crystal, space group, case, experiment, theory, remark, result
Ti2FeIr2CuGa2, P-4m2, -, -, PBEsol+SOC, -, total magnetic moment per atom 0.1 μB per atom
YHI2, P63/mmc, -, -, HSE06+D3(BJ), -, theoretical lowest direct band-gap energy E_dir 3.919 eV
Ga6P4SbAs, C222, -, -, HLE16, -, average electron effective mass 0.10 mₑ
Nb5Mo3, P4/mmm, -, -, PET-MAD-S 1.6 (machine-learned potential), -, modulus of rigidity (Hill average) 53.08 GPa; Young's modulus (Voigt–Reuss–Hill average) 140.9 GPa; single-crystal elastic constant C11 251.9 GPa; single-crystal elastic constant C12 80.18 GPa; single-crystal elastic constant C13 85.14 GPa; single-crystal elastic constant C33 223.4 GPa
PdAuAg2In6, P2, -, -, optB86b-vdW, "doubtful: the k-mesh, or the interpolation on it, may be too coarse", average DOS within approximately ±0.2 eV of the Fermi level 0.364 states/eV per atom
W2SSe2Te, P3m1, -, -, rev-vdW-DF2, -, theoretical lowest direct band-gap energy E_dir 0.809 eV
MgZn3W4O16, C2, -, -, PET-MAD-S 1.6 (machine-learned potential), -, V/N 11 A^3/atom
Au2CdGeS4, Pmn21, -, -, WC, -, theoretical E_g 1.1 eV
Fe5Sn2Si, Cmmm, -, -, BEEF-vdW, "not the ground state; doubtful: the average over energy may be far from the value at the Fermi level itself, and can even change the other way", average DOS within approximately ±0.4 eV of the Fermi level 0.977 states/eV per atom
Cd5MgSe4Te2, P3m1, "ε_[11-20] = +0.8%, uniaxial", -, GGA-PBEsol, -, V/N 30 A^3/atom
PbSnO3, I4/mcm, -, -, r²SCAN, -, formation energy -1.6 eV atom⁻¹
NiCu, P3m1, -, -, LDA, -, total magnetic moment per atom 0.2 μB per atom
LaCoSn6, P4/mmm, under an applied pressure of 1.5 GPa, -, HSE06, -, theoretical E_g 0.0 eV
Cd3ZnS2Te2, R3m, under biaxial strain of +0.5% in the (0001) plane, -, PET-MAD-S 1.6 (machine-learned potential), -, V/N 29 A^3/atom
In3AlP2Bi2, P1, -, -, PBEsol+D3(BJ), -, average DOS within approximately ±0.4 eV of the Fermi level 0.108 states/eV per atom
germanium(II) selenide, P63/mmc, -, GeSe (Pnma): volume 22.91 Å³/atom (diffraction), MACE-MPA-0 (machine-learned potential), -, V/N 23 A^3/atom
Ni2AuIn, P4/mmm, -, -, SCAN+rVV10, -, formation energy -0.1 eV atom⁻¹
CdSnSSe, Pmm2, -, -, r²SCAN+rVV10, -, distance from S to its farthest first-shell neighbor 2.842 Å
CoSn, C2/m, -, -, MACE-MPA-0 (machine-learned potential), -, V/N 16 A^3/atom
HfTiZr2Ta4Ge4, P4mm, -2% uniaxial strain along [100], -, GGA-PBEsol, -, V/N 18 A^3/atom
Ti2NbNi3, Amm2, -, -, PET-OMat-S (machine-learned potential), without LO-TO splitting, ω_max(Γ) 294 1/cm
CrRu5, P-62m, -, -, PET-OMat-S (machine-learned potential), -, single-crystal elastic constant C44 150.3 GPa; ν_H 0.261; v_L (polycrystal) 6.472 km s⁻¹; polycrystalline transverse sound velocity 3.682 km s⁻¹; Debye temperature Θ_D from the average sound velocity 512.2 K
TiCuSi, P63/mmc, -, -, GGA-PBEsol, -, average DOS within approximately ±0.2 eV of the Fermi level 0.416 states/eV per atom; modulus of rigidity (Hill average) 95.25 GPa; Young's modulus (Voigt–Reuss–Hill average) 238.7 GPa; single-crystal elastic constant C11 319.6 GPa; single-crystal elastic constant C12 114.2 GPa; single-crystal elastic constant C13 103.6 GPa
RhAgNiAl5, P3m1, under an applied pressure of 4 GPa, -, HSE06, -, average DOS within approximately ±0.2 eV of the Fermi level 0.170 states/eV per atom
In6GaAlN8, P3m1, under biaxial strain of +1.2% in the (0001) plane, -, PET-OMat-S (machine-learned potential), -, E(ε) − E(0) 3.482 meV/atom; average in-plane stress (σ_xx + σ_yy)/2 (tensile > 0) 3.109 GPa
Mg2Ge5ZnO8, P4mm, -, -, rev-vdW-DF2, -, energy at which optical absorption first reaches 10 per micrometre 2.789 eV; reflectance at 589 nm 22.35 %; RI at 589 nm 2.774; absorption index k at 589 nm 0.216; RI at 193 nm 1.915; absorption index k at 193 nm 1.420
β-caesium lead bromide, -, under biaxial strain of +2.4% in the (001) plane, -, HSE06, -, theoretical E_g 2.6 eV
CuBi3O6, P2/m, -, -, MACE-MPA-0 (machine-learned potential), -, formation energy -1.2 eV atom⁻¹
Ba3Ga2Ge2, Immm, -1.2% biaxial strain in the (001) plane, -, r²SCAN, -, a 4.284 Å; b-axis length 5.025 Å; c 19.95 Å; ρ 5.387 g/cm3; mean distance to the closest neighbouring atom 2.931 Å; shortest center-to-vertex distance in the Ge coordination polyhedron 2.568 Å
CoNi4Cu3, P2/m, +1% biaxial strain in the (001) plane, -, GGA-PBEsol, -, a 4.341 Å; b-axis length 2.483 Å; c 8.057 Å; ρ 9.259 g/cm3; mean distance to the closest neighbouring atom 2.445 Å; shortest center-to-vertex distance in the Co coordination polyhedron 2.416 Å
SrCaAgMg, Cm, -, -, r²SCAN, -, formation energy -0.1 eV atom⁻¹
Zn2SnSe4, I-4, -, -, MACE-MPA-0 (machine-learned potential), -, formation energy -0.5 eV atom⁻¹